{"compound": "Sn2Si3", "space_group": "Imm2", "system": "at 4.5 GPa", "method": "PET-OMAD-S (machine-learned potential)", "lowest optical phonon frequency at Γ (imaginary shown as negative) [cm⁻¹]": 27.69}
{"compound": "Cd2ZnS3", "space_group": "No. 186", "method": "HSE", "calculated Eg [eV]": 2.37}
{"compound": "LaNiAl2", "space_group": "No. 63", "method": "PET-OMat-S (machine-learned potential)", "lowest optical phonon frequency at Γ (imaginary shown as negative) [cm⁻¹]": 74.73}
{"compound": "Hg2SiS4", "space_group": "No. 82", "method": "r²SCAN", "one-third of the trace of the high-frequency dielectric tensor": 6.757, "long-wavelength refractive index n∞ averaged over polarisation directions": 2.599}
{"compound": "CaZrO3", "space_group": "R3c", "method": "GGA-PBEsol", "remark": "without LO-TO splitting", "top zone-centre optical mode [cm⁻¹]": 761}
{"compound": "FePt2Ni", "space_group": "No. 123", "method": "MACE-MPA-0 (machine-learned potential)", "remark": "without LO-TO splitting", "top zone-centre optical mode [cm⁻¹]": 207}
{"compound": "Ag2CdSiSe4", "space_group": "I-42m", "system": "+1% uniaxial strain along [001], other dimensions held", "method": "r²SCAN", "lowest optical phonon frequency at Γ (imaginary shown as negative) [cm⁻¹]": 29.29}
{"compound": "SrAg2Te2", "space_group": "Fmmm", "method": "PBEsol+D3", "atomic volume [Å³/atom]": 25.7}
{"compound": "Al2CO", "space_group": "No. 115", "method": "r²SCAN", "atomic volume [Å³/atom]": 11.1}
{"compound": "LaAuGe", "space_group": "P-6m2", "method": "HSE", "atomic volume [Å³/atom]": 24.1, "measured": "LaAuGe (P63mc): volume = 23.45 Å³/atom (diffraction)"}
{"compound": "MgCdSi2P4", "space_group": "No. 82", "system": "+2.4% biaxial strain in the (001) plane, other dimensions held", "method": "HSE", "remark": "without LO-TO splitting", "top zone-centre optical mode [cm⁻¹]": 465}
{"compound": "BeHg3S4", "space_group": "No. 121", "system": "-1% biaxial strain in the (001) plane", "method": "PET-OMAD-S (machine-learned potential)", "remark": "without LO-TO splitting", "top zone-centre optical mode [cm⁻¹]": 511}
{"compound": "Zn2Si2Bi3Sb", "space_group": "No. 5", "method": "r²SCAN", "atomic volume [Å³/atom]": 29.8}
{"compound": "TaRu2Cu", "space_group": "No. 119", "method": "HSE", "Debye temperature from elastic constants [K]": 381.1}
{"compound": "VMo2N3", "space_group": "No. 155", "method": "GGA-PBEsol", "ρλ perpendicular to the c-axis [10⁻¹⁶ Ω m²]": 7.739, "c-axis resistivity–mean free path product [10⁻¹⁶ Ω m²]": 5.905, "ν (Hill average)": 0.246, "isotropic aggregate VP [km s⁻¹]": 9.005, "aggregate shear-wave velocity VS [km s⁻¹]": 5.227, "Debye temperature from elastic constants [K]": 818.2}
{"compound": "TlInCl3", "space_group": "No. 146", "method": "GGA-PBEsol", "calculated Eg [eV]": 1.81}
{"compound": "CrSe", "space_group": "No. 194", "method": "r²SCAN", "remark": "not the ground state", "density of states within about 0.2 eV of the Fermi energy [states/eV per atom]": 0.337, "mean Fermi speed [10⁵ m/s]": 3.340, "spin polarization near the Fermi level [%]": 99.60, "maximum spin magnetic moment on a single atom [μ_B]": 3.893, "measured": "ordered moment = 2.9 μB (powder, for Cr, in the basal plane, neutron diffraction)"}
{"compound": "Al3Y2GaN6", "space_group": "No. 187", "method": "GAM", "conduction-band effective mass [m₀]": 0.20}
{"compound": "Zr4S2Se5Te", "space_group": "No. 156", "method": "r²SCAN", "density of states within about 0.4 eV of the Fermi energy [states/eV per atom]": 0.194}
{"compound": "SiO2", "space_group": "No. 122", "system": "+3% uniaxial strain along [110], other dimensions held", "method": "HISS", "calculated smallest valence-to-conduction band gap at the same k-point [eV]": 8.358, "measured": "unstrained SiO2 (P42/mnm): optical gap = 8.75 eV (single crystal, 290 K, optical absorption threshold)"}
{"compound": "Mg2HgZnS4", "space_group": "No. 156", "system": "at 2 GPa", "method": "HSE", "calculated smallest valence-to-conduction band gap at the same k-point [eV]": 2.216}
{"compound": "Ba2PtSe", "space_group": "R-3m", "method": "GGA-PBEsol", "atomic volume [Å³/atom]": 33.1}
{"compound": "PbLaLiSeTe2", "space_group": "No. 63", "method": "HSE", "calculated smallest valence-to-conduction band gap at the same k-point [eV]": 2.207}
{"compound": "VSi", "space_group": "No. 62", "system": "on the lattice of TiSi", "method": "r2SCAN-L", "density of states within about 0.2 eV of the Fermi energy [states/eV per atom]": 0.949}
{"compound": "Al2BP3", "space_group": "P3m1", "system": "+2% uniaxial strain along [0001]", "method": "r²SCAN", "lowest optical phonon frequency at Γ (imaginary shown as negative) [cm⁻¹]": 104.4, "directionally averaged lattice thermal conductivity κL at 300 K [W/m·K]": 32.26, "κL perpendicular to c at 300 K [W/m·K]": 30.61, "κL along the c axis at 300 K [W/m·K]": 35.56, "direction-averaged lattice contribution to the thermal conductivity at 300 K with every element isotopically pure [W/m·K]": 32.40}
{"compound": "CsCl-type H4NF", "system": "+4.5% shear strain between [110] and [001]", "method": "DFT-LDA", "lowest optical phonon frequency at Γ (imaginary shown as negative) [cm⁻¹]": 263.2}
{"compound": "GaAl3N4", "space_group": "No. 12", "system": "-2% biaxial strain in the (001) plane", "method": "GGA-PBEsol", "lowest optical phonon frequency at Γ (imaginary shown as negative) [cm⁻¹]": 214.5, "directionally averaged lattice thermal conductivity κL at 300 K [W/m·K]": 29.65, "direction-averaged lattice contribution to the thermal conductivity at 300 K with every element isotopically pure [W/m·K]": 29.88}
{"compound": "HfZr3H8", "space_group": "No. 139", "method": "GGA-PBEsol", "density of states within about 0.4 eV of the Fermi energy [states/eV per atom]": 0.213, "maximum zone-centre vibrational frequency of the computational cell [cm⁻¹]": 1349, "mixing enthalpy with respect to I4/mmm ZrH2 and I4/mmm HfH2 [meV per atom]": -1.609}
{"compound": "Lu2BiAsO8", "space_group": "No. 5", "method": "GGA-PBEsol", "remark": "doubtful", "orientationally averaged effective hole mass (harmonic average) [m₀]": 5.150}
{"compound": "SrAg2P2", "space_group": "No. 139", "method": "r²SCAN", "atomic volume [Å³/atom]": 20.1}
{"compound": "YPd", "space_group": "No. 63", "system": "+1.2% uniaxial strain along [010]", "method": "GGA-PBEsol", "lowest optical phonon frequency at Γ (imaginary shown as negative) [cm⁻¹]": 93.12}
{"compound": "CsNaZrF6", "space_group": "No. 149", "method": "GGA-PBEsol", "density [g/cm^3]": 3.207, "mean nearest-neighbor separation [Å]": 2.158, "lattice parameter a [Å]": 5.915, "mean bond length between the Na site and its 6 nearest neighbours [Å]": 2.318}